With r2SCAN+D4, we obtain for bromine(I) oxide (Pna21) an average volume per atom of 24.2 A^3/atom.
As measured, Li3VO4 (Pmn21) has a static permittivity of 6.65 (powder, microwave dielectric measurement). With DFT-PBEsol, we obtain for betaII-trilithium vanadate a (∂E_g/∂T)_V at T ≈ 300 K (fixed cell) of -1.055 meV/K, an optical dielectric constant ε_∞ (PBEsol) of 3.2, a static dielectric constant (PBEsol) of 6.6 and an average energy of the IR-active phonons calculated with PBEsol of 87 meV.